Calculations on rock-salt RbCl [Fm-3m] with AM05 yield a theoretical band gap E_g of 4.9 eV. Experiment gives RbCl (Fm-3m) a band gap of 8.3 eV.

Calculations on Ni₃Te₂ [P2₁/m] (-0.5% biaxial strain in the (001) plane) with GGA-PBEsol yield a theoretical band gap E_g of 0.0 eV.

Calculations on Sr₂ZrNbO₆ [I4/m] (+2.4% biaxial strain in the (100) plane) with SCAN yield a theoretical band gap E_g of 0.0 eV.

Calculations on GeSi₁₁ [Pmm2] with GW (G0W0 from PBE) yield a theoretical band gap E_g of 1.0 eV.

Calculations on Cs2MoNaF6 [Fm-3m] with HSE06@PBE yield a theoretical band gap E_g of 4.3 eV.

Calculations on CdSnSeTe [P4/mmm] (on the lattice of PbSnSeTe) with GGA-PBEsol yield a theoretical band gap E_g of 0.0 eV.

Calculations on ordered CuGa₀.₅Al₀.₅O₂ [P2/m] (at 10 GPa) with GW (G0W0 from PBE) yield a theoretical band gap E_g of 2.7 eV. In the lab, CuGa0.5Al0.5O2 (alloy, R-3m) at ambient pressure shows a band gap of 2.84 eV (optical absorption).

With GGA-PBE, we obtain for Y2TaNbO8 [C2] (+1.2% biaxial strain in the (010) plane) a theoretical band gap E_g of 3.6 eV.

With GGA-PBEsol, we obtain for InGaAl₄P₆ [C222] a theoretical band gap E_g of 1.5 eV.

Calculations on Sn₅MgO₆ [P4mm] with HSE06@PBE yield a theoretical band gap E_g of 0.9 eV.

Calculations on Fe₄PtNi₃ [C2/m] (+2% biaxial strain in the (001) plane) with vdW-DF-C09 yield a theoretical band gap E_g of 0.0 eV.

With revPBE+D3, we obtain for a freestanding sheet of CaCdCl₄ a theoretical band gap E_g of 4.1 eV.

Calculations on titanium(IV) oxide [P3₂21] with rev-vdW-DF2 yield a theoretical band gap E_g of 3.5 eV. Experimentally, TiO2 (phase not stated) has a band gap of 3.03 eV (0 K).

Calculations on Nb₃WO₈ [Immm] (at 10 GPa) with GGA-PBEsol yield a theoretical band gap E_g of 0.0 eV.

With GW (G0W0 from PBE), we obtain for TiGe [F4̄3m] (remark: doubtful: the step to a band edge, which was taken from another method's bands, may not hold here) a theoretical band gap E_g of 0.4 eV.

With PBE0@PBE, we obtain for ordered WS₁.₇₅Se₀.₂₅ [Pm] a theoretical band gap E_g of 2.0 eV.

Calculations on PdNi₂ [Immm] (no spin) with r²SCAN yield a theoretical band gap E_g of 0.0 eV.

With HSE, we obtain for a freestanding sheet of SbVSe₄ (remark: not the ground state) a theoretical band gap E_g of 0.0 eV.

Calculations on ordered In₀.₅Ga₀.₂₅Al₀.₂₅P [P3m1] (P3m1 order with 40% unlike pairs) with LDA yield a theoretical band gap E_g of 0.6 eV. As measured, In0.5Ga0.25Al0.25P (alloy, F-43m) has a band gap of 2.25 eV (disordered alloy, at direct-indirect crossover composition).

Calculations on Al₂AsN [P4/mmm] (-4.5% uniaxial strain along [100], other dimensions held) with LDA (VWN) yield a theoretical band gap E_g of 0.0 eV.

Calculations on ordered Sc₀.₅In₀.₅N [P3m1] (on the lattice of ScGaN2) with PBE0 yield a theoretical band gap E_g of 3.8 eV.

With HSE06@PBE, we obtain for ordered Mg₀.₂₅Cd₀.₂₅Zn₀.₅Se [Pm] (+1.6% biaxial strain in the (001) plane) a theoretical band gap E_g of 1.9 eV.

Calculations on YZrPt2 [Amm2] (on the lattice of YTaPt2) with GGA-PBEsol yield a theoretical band gap E_g of 0.0 eV.

Calculations on CdInGaS₄ [P222] with PBEsol+D3(BJ) yield a theoretical band gap E_g of 1.6 eV. When CdInGaS4 (phase not stated) is measured, the band gap is 2.58 eV (single crystal, 20 K, indirect, optical absorption edge).